HSE06 gives HgCs2F4 in I4/mmm a volume of 22.9 Å³/atom.
r2SCAN predicts that Si3As4S12 in P-43m has a volume of 41.9 Å³/atom.
r2SCAN+rVV10 gives PbAgBr3 in R-3 a volume of 31.2 Å³/atom.
r2SCAN gives FeMnBaOSe2 in P21/m a volume of 23.3 Å³/atom.
When K2PbS2O8 (R-3m) is measured, the volume is 13.72 Å³/atom (diffraction). PBE predicts that palmierite (K2PbS2O8) has a volume of 14.9 Å³/atom.
PBE predicts that TaIr2Zn in Fm-3m has a volume of 15.3 Å³/atom.
r2SCAN+rVV10 predicts that KHSO4·H2O in P1 has a volume of 11.5 Å³/atom.
As measured, FeAgO2 (R-3m) has a volume of 12.39 Å³/atom (diffraction). r2SCAN+U gives FeAgO2 in I-4m2 a volume of 16.0 Å³/atom.